According to r2SCAN, O8 Rh2 Sn1 Zn3 [C2/m, monoclinic] has an average volume per atom of 11.3 Å^3/atom.
According to r2SCAN+rVV10, Er2 Rh1 Si3 [Fddd, orthorhombic] has an average volume per atom of 18.6 Å^3/atom. Experiment gives Er2 Rh1 Si3 (P-62c) a volume of 18.24 Å³/atom (diffraction).
According to PBEsol, Ta2VB6 [P6/mmm] has an E<sub>f</sub> of -0.73 eV per atom.
At the r2SCAN level, B1 N1 Ti2(201) [Pmma, orthorhombic] shows a surface energy σ of 2.77 J/m^2.
At the r2SCAN+rVV10 level, mercury(II) hydroxide fluoride(010) [P2<sub>1</sub>2<sub>1</sub>2<sub>1</sub>, orthorhombic] shows an ionisation potential from a semi-local functional of 6.93 eV and an EA (semi-local DFT) of 5.35 eV.
At the HSE06 level, zinc disulfide [Pa-3, cubic] shows a calculated minimum vertical gap between the valence and conduction bands of 2.94 eV, a ρ of 4.06 g/cm3 and an energy above the convex hull of competing phases of 158 meV/atom.
At the band alignment in G0W0 (on r2SCAN's bands) level, Bi2 O8 Se2(001) [C2/c, monoclinic] shows a G₀W₀ ionisation potential (IP) of 9.84 eV and an E<sub>vac</sub> − E<sub>CBM</sub> (G_0W_0) of 5.29 eV.
According to r2SCAN+rVV10, Ba2 O6 Pb1 Ti1 [Fm-3m, cubic] has an incompressibility of 156 GPa.
According to r2SCAN, interstitial Cu in Gd2MoO6 [C2/c] has a binding energy (BE) of one additional Cu atom of -2.48 eV, a volume change on inserting one Cu atom of 10.1 Å³ and a net spin moment change of the simulation cell after inserting one copper atom of 1 μB.
According to r2SCAN+rVV10, F8 In1 Ta1 [Cmmm, orthorhombic] has an E<sub>f</sub> of -3.15 eV per atom.
According to PBEsol, Ba1 Ga1 K2 N4 Ta1 [Pnna, orthorhombic] has a modulus of rigidity of 24 GPa and an E of 62 GPa.
According to r2SCAN+rVV10, As1 Rh2 Y1 [Pnma, orthorhombic] has an incompressibility of 163 GPa.